With r²SCAN, we obtain for neutral indium on the aluminum site (In$_{Al}$) in ordered In$_{0.75}$Al$_{0.25}$As in No. 156 (cell size N$_{atoms}$ = 32) a mean radial displacement of the defect's first coordination shell (positive outward) of 0.124 Å and a largest atomic shift in the host crystal of 0.144 Å.

Calculations on the (100) surface of LiCl2 in P-1 (17.5 Å film) with HSE yield an electron affinity χ of 3.80 eV.

With HSE, we obtain for the (001) surface of Au3Ag2Zn2 in C2/m (6.3 Å film) (remark: doubtful: it includes the strain energy of another functional's geometry) a γ$_{surf}$ of 1.19 J/m2.

With GGA-PBEsol, we obtain for Rh6CoNiAl8 in I4/mmm an enthalpy of formation of -0.97 eV atom⁻¹.

Calculations on Ga$_5$Cu$_2$Ba(010) surface in No. 71 (film 10.6 angstroms in thickness) with r²SCAN+SOC yield a vacuum work function of 3.98 eV.

Calculations on indium on the silver site (In$_{Ag}$) (6-fold site) in Bi$_2$Ag$_2$Ba in No. 2 (1-in-12 replacement) with GGA-PBEsol yield a substitution energy of 0.02 eV.

Calculations on a neutral lanthanum vacancy defect (Vac$_{La}$) (next to 8 Cu and 4 Ge) in Cu$_3$La$_2$Ge in No. 69 (cell size N$_{atoms}$ = 36) with DFT-LDA yield a DOS within ~0.4 eV of E$_F$ of 0.671 states/eV per atom.

With PET-OMAD-S (machine-learned potential), we obtain for a neutral carbon vacancy defect (Vac$_{C}$) in Sc$_8$C$_2$O in No. 12 (33-atom simulation cell, with respect to the elemental phases) a formation enthalpy of 1.64 eV.

Calculations on the (100) surface of YNbSi in P4/nmm (9.9 Å film) with r²SCAN+D3(BJ) yield a γ$_{surf}$ of 2.16 J/m2.

With r²SCAN, we obtain for a 2D slab of SSb₂SeTe (remark: doubtful: the cell's symmetry or starting geometry may have kept it from a lower structure) an electron affinity χ of 4.91 eV.

Calculations on a neutral Ni vacancy (site 1 of 3) in Ni3Au3InSn5 in P3m1 (36-atom cell, from the pure elements) with HSE (remark: doubtful: it includes the strain energy of another functional's geometry) yield a formation enthalpy of 0.90 eV.

Calculations on GaPSe$_4$ in No. 112 with HSE06+D3(BJ) yield a calculated largest gap near E$_F$ of 2.207 eV and a calculated HOMO-LUMO gap of 2.207 eV.

Calculations on the (010) surface of In4AlAsSb4 in Imm2 (9.0 Å film) with HSE yield a mean distance to the closest neighbouring atom of 2.721 Å, a slab thickness between the outermost nuclei of 8.048 Å and a minimum distance between any two atoms of 2.613 Å.

With r²SCAN, we obtain for GaNi$_5$Ir$_2$ in No. 69 a lowest ω$_{opt}$(Γ) (< 0 if imaginary) of 110.2 cm⁻¹.

With MACE-MPA-0 (machine-learned potential), we obtain for Cu$_4$FeSe$_3$S in No. 8 a bulk elastic modulus of 55 GPa.

With MACE-MPA-0 (machine-learned potential), we obtain for Sc$_5$P$_4$O in No. 79 an enthalpy of formation of -1.76 eV atom⁻¹.

Calculations on a neutral titanium vacancy defect (Va$_{Ti}$) in VTiO$_3$ in No. 161 (40-atom simulation cell, with respect to the elemental phases) with GAM (remark: doubtful: it includes the strain energy of another functional's geometry) yield a formation enthalpy of 3.46 eV.

With r²SCAN, we obtain for Ni$_6$Pd$_2$CoMn in No. 5 (remark: doubtful: it includes the strain energy of another functional's geometry) an energy relative to the composition-weighted average of CoPdNi$_3$ and MnPdNi$_3$ in their Imm2 forms of -6.812 meV per atom.

With r²SCAN+D3(BJ)-ATM, we obtain for Li substituting for Sn in Ruddlesden-Popper Ba2SnO4 in I4/mmm (1 in 5) a M$_{tot}$ per cell of 3 Bohr magnetons and a largest local magnetic moment (spin contribution) of 0.706 Bohr magnetons.

With r²SCAN+D3(BJ), we obtain for a 2D slab of scandium orthotantalate in No. 10 (1L) an enthalpy of formation of -3.21 eV atom⁻¹.

With PET-OMAD-S (machine-learned potential), we obtain for tin on the gallium site (Sn$_{Ga}$) in GaAu$_3$Mg$_4$ in No. 123 (1-in-4 replacement) a substitution energy of 0.06 eV.

Calculations on a neutral sulfur vacancy defect (Vac$_{S}$) in ordered NbS$_{0.5}$Se$_{1.5}$ in No. 187 (cell size N$_{atoms}$ = 36) with HSE06+D3(BJ) yield a DOS within ~0.4 eV of E$_F$ of 0.531 states/eV per atom.

With HSE, we obtain for Ni$_2$MgCa$_2$(100) surface in No. 71 (film 12.4 angstroms in thickness) a vacuum work function of 3.08 eV.

When CrSi2 (P6222) is measured, the band gap is 0.35 eV. Calculations on hexagonal chromium disilicide with LDA+SOC yield a calculated largest gap near E$_F$ of 0.304 eV and a calculated HOMO-LUMO gap of 0.304 eV.